tantalum niobium oxide (TaNbO₅) [Pm] | PBEsol | average volume per atom 13.8 A^3/atom
platinum cobalt germanide (PtCo₃Ge₄) [Pm] | PBE | average volume per atom 14.3 A^3/atom
tetragonal PbTiO3 [P4mm] | optB88-vdW | average volume per atom 13.0 A^3/atom; vs observed: volume = 12.63 Å³/atom (diffraction)
α-quartz SiO2 [P3221] | PBEsol | energy relative to the P6222 phase -5.44 meV atom⁻¹
lanthanum lutetium tantalum oxide (LaLuTa₂O₈) [C2] | r2SCAN | calculated VBM–CBM gap 4.45 eV
InCr₂FeO₄Br₄, two-dimensional crystal | HSE06 (remark: not the ground state) | magnetic moment per atom 0.92 Bohr magnetons per atom
CdRuP2 [R3m] | PET-OMat-S (machine-learned potential) | softest optical mode frequency at q = 0 (negative if unstable) 48.81 cm⁻¹
B2 CoFe, +2% biaxial strain in the (001) plane, other dimensions held | MEAM (force field) | softest optical mode frequency at q = 0 (negative if unstable) 263.7 cm⁻¹
Hg₃Zn₃SSe₅ [P3m1] | RPBE (remark: doubtful: the gap is so narrow that the bands may be crossed or inverted) | calculated smallest valence-to-conduction band gap at the same k-point 0.069 eV
manganese bismuth arsenide (Mn₄Bi₃As) [P-6m2] | PBE | magnetic moment per atom 1.71 Bohr magnetons per atom
ordered Ga₀.₅Al₀.₅Sb₀.₇₅P₀.₂₅ [P3m1], +3% biaxial strain in the (0001) plane, other dimensions held | PBE+D3(BJ) (remark: doubtful: it includes the strain energy of another functional's geometry) | E_strained − E_unstrained 12.68 meV atom⁻¹
HfZrCN [P4/mmm], at 3 GPa | PBEsol | a 3.232 Å | unit-cell edge length c 4.561 Å | density 10.31 g cm⁻³ | average nearest-neighbor distance 2.281 Å | minimum first-shell distance around Hf 2.281 Å | maximum distance from Hf to its first-shell neighbors 2.285 Å